CoPt4Al7 (space group P2/m), at 4 GPa by PBE → unit cell dimension a 5.198 angstrom, unit-cell parameter b 4.194 angstrom, c lattice constant 9.397 angstrom, density 8.565 g/cm^3, mean NN distance 2.464 angstrom
westerveldite (iron arsenide) by r2SCAN → total magnetic moment per atom 0.00 μB per atom
Pb$_2$CdSeTe$_2$ (space group I4mm), (001) in-plane biaxial strain of +1% by r2SCAN → strain energy per atom 1.817 meV per atom, direction-averaged in-plane stress σ$_{ip}$ (positive for tension) 1.016 GPa
Ge2YGaTe5 (space group R3m), on the lattice of Ge2BiGaTe5 by LDA → D(E) averaged from about 0.2 eV below to about 0.2 eV above E$_F$ 0.346 states/eV per atom
AgSn2 (space group Fm-3m) by PET-OMAD-S (machine-learned potential) → single-crystal elastic constant C11 68.93 GPa, single-crystal elastic constant C12 50.21 GPa, single-crystal elastic constant C44 -5.44 GPa
Li$_8$VO$_6$ (space group R$\bar{3}$) by PBE → total magnetic moment per atom 0.07 μB per atom
Pt2Cu2Al (space group I4/mmm), on the lattice of Co2Cu2Al by WC → D(E) averaged from about 0.2 eV below to about 0.2 eV above E$_F$ 0.243 states/eV per atom
yttrium niobate (space group P$\bar{4}$m2), under 12 GPa by MACE-MPA-0 (machine-learned potential) → average volume per atom 11.1 Å³/atom; vs measured: YNbO4 (C2/c) at ambient pressure: volume = 12.36 Å³/atom (diffraction)
CdHgBr$_4$, nanosheet by HSE06@PBE → calculated smallest direct gap 3.258 eV
NaAuSe (space group P4/nmm), at the lattice parameters of NaAgSe by PBEsol → mean NN distance 2.855 angstrom, ⟨d⟩ from the Au site to its 12 NNs 2.974 angstrom
calcium hexaboride (space group Pm$\bar{3}$m), under uniaxial strain of -1.5% in the [001] direction by AM05 → strain energy per atom 4.011 meV per atom, uniaxial stress σ (positive in tension) -6.951 GPa
TiGeO4 (space group F-43m) by PBE+U → electron band mass 1.91 mₑ
SrAl$_2$HfO$_6$ (space group P4/mmm) by LDA → average volume per atom 9.6 Å³/atom
C15 HfNi2 (space group Fd-3m) by r2SCAN → ΔE$_f$ -0.47 eV atom⁻¹
InGaPAs (space group R3m), (0001) in-plane biaxial strain of +0.75% by LDA (remark: without LO-TO splitting) → ω$_{max}$(Γ) 320 cm⁻¹
In4TeSeS2 (space group Pm), -2.25% biaxial strain in the (001) plane by HSE06@PBE → calculated energy band gap 0.63 eV